Calculated properties

crystal  space group  functional  result  lab value
tetragonal LiAuF4  No. 84  r2SCAN meta-GGA  volume per atom 14 Å³ per atom  LiAuF4 (C2/c): volume 12.22 Å³/atom (diffraction)
monoclinic LaFe5As3  No. 11  r2SCAN meta-GGA  highest magnetic moment on any atom 3.01 μB; Js 1.14 T; magnitude of the spin polarisation of the Fermi-level density of states 7 %; E(lowest non-FM order) − E(FM) 9.9 meV per magnetic atom  -
tetragonal RbTlCl4  No. 88  DFT (PBE)  enthalpy of formation -1.2 eV/atom  -
triclinic LiTa2W2B5  No. 2  DFT (PBE)  total magnetic moment per atom 0.0 μB/atom  -
orthorhombic NbReS2Br2  No. 44  r2SCAN+rVV10  enthalpy of formation -0.9 eV/atom  -
monoclinic Sc2Te4O11  No. 15  r2SCAN meta-GGA  volumetric mass density 5.65 g/cm3; energy relative to competing phases 24 meV atom⁻¹; cohesive energy 4.74 eV/atom  -
hexagonal GdCo3B2  No. 191  r2SCAN meta-GGA  volumetric mass density 9.09 g/cm3; energy relative to competing phases 37 meV atom⁻¹; cohesive energy 5.46 eV/atom  -
orthorhombic CaC2O5  No. 43  r2SCAN meta-GGA  volume per atom 11 Å³ per atom  -
tetragonal MgP2H4  No. 115  derived from G0W0 with the Bethe-Salpeter equation (from r2SCAN)  calculated absolute deviation of the optical gap from 4.4 eV 0.24 eV  -
triclinic Ga2AlS3Cl3  No. 1  DFT (PBE)  volumetric mass density 2.36 g/cm3; energy relative to competing phases 22 meV atom⁻¹; cohesive energy 3.50 eV/atom  -
orthorhombic Na3BiO4  No. 31  r2SCAN meta-GGA  volume per atom 17 Å³ per atom  Na3BiO4 (P2/c): volume 13.08 Å³/atom (diffraction)
monoclinic Sc2FeBeSi  No. 12  r2SCAN meta-GGA  total magnetic moment per atom 0.3 μB/atom  -
trigonal CaBe2AsP  No. 156  AFQMC on cohesion (with the RPA's size correction)  E_coh (AFQMC) 3.87 eV/atom; relative correlation contribution to the cohesive energy 37 %  -
triclinic WOCl3  No. 2  r2SCAN+rVV10, harmonic  lowest Γ-point optical phonon frequency (r2SCAN, negative if imaginary) 39 cm^-1; maximum Γ-point phonon frequency ω_max (r²SCAN, no non-analytic term correction) 651 cm^-1; lowest r2SCAN phonon frequency at zone-boundary points q = G/2 (negative if imaginary) 15 cm^-1; softest unstable phonon frequency calculated with the r2SCAN functional (negative, or 0 if there is none) 0 cm^-1; maximum phonon energy ħω_max (r²SCAN) 976 cm^-1; average phonon frequency (r2SCAN) 254 cm^-1  -
monoclinic LiLuO2  No. 14  HSE06 hybrid DFT  calculated Eg 5.8 eV  -
tetragonal K2ZrWN4  No. 82  derived from G0W0 with the Bethe-Salpeter equation (from r2SCAN)  calculated absolute deviation of the optical gap from 3.9 eV 0.60 eV  -